Computed values

AuCuAl2 [P3m1, #156] by PET-MAD-S 1.6 (machine-learned potential) → heat of formation -0.07 eV atom⁻¹
LiMg [P-6m2, #187], same cell size and shape as LiPt by GGA-PBEsol (remark: without LO-TO splitting) → ω_max(Γ) 567 cm⁻¹
HfVWC2 [R3m, #160] by r²SCAN (remark: without LO-TO splitting) → ω_max(Γ) 675 cm⁻¹
RhNiAg2 [P4/mmm, #123] by GGA-PBEsol → vL (polycrystal) 4.756 km s⁻¹, transverse sound velocity vt of the polycrystalline aggregate 2.294 km s⁻¹, Debye temperature (elastic) 316.6 K
Ti2Ag [I4/mmm, #139] by PET-OMAD-S (machine-learned potential) → heat of formation -0.08 eV atom⁻¹; vs experiment: formation enthalpy -6.901 kJ/mol, or -0.02384 eV/atom (powder, direct synthesis calorimetry)
NaAlSi [P4/nmm, #129], -1% (001) biaxial strain by GGA-PBEsol (remark: doubtful) → resistivity ρ at 300 K 107.3 uOhm cm; vs experiment: unstrained NaAlSi (tetragonal anti-PbFCl type, P4/nmm): resistivity 19700 μΩ cm (along c, 300 K, electrical transport)
rock-salt SrTe [Fm-3m] by PET-OMAD-S (machine-learned potential) → volume per atom 36.1 Å^3/atom
L12 TiPd3 [Pm-3m, #221] by r²SCAN → volume per atom 14.7 Å^3/atom; vs experiment: volume 13.94 Å³/atom (diffraction)
B2 cobalt monoaluminide [Pm-3m, #221], 12 GPa by PET-OMAD-S (machine-learned potential) → GH 138.6 GPa, modulus of elasticity (Hill average) 347.2 GPa, elastic constant C11 363.5 GPa, elastic constant C12 169.3 GPa, elastic constant C44 175.9 GPa, VRH Poisson's ratio 0.253; vs experiment: CoAl (B2, Pm-3m) at ambient pressure: Young's modulus 294 GPa
2H-silver gallate [P6_3/mmc, #194] by GGA-PBEsol → volume per atom 11.9 Å^3/atom; vs experiment: AgGaO2 (Pna21): volume 13.59 Å³/atom (293 K, diffraction)
D022 vanadium trialuminide by GGA-PBEsol → elastic constant C13 49.41 GPa, elastic constant C33 276.0 GPa, elastic constant C44 107.3 GPa, VRH Poisson's ratio 0.177, vL (polycrystal) 8.388 km s⁻¹, transverse sound velocity vt of the polycrystalline aggregate 5.253 km s⁻¹
ordered CdS0.5Te0.5 [P-4m2, #115], -0.75% (001) biaxial strain by HSE06@PBE → theoretical minimum vertical band gap 1.212 eV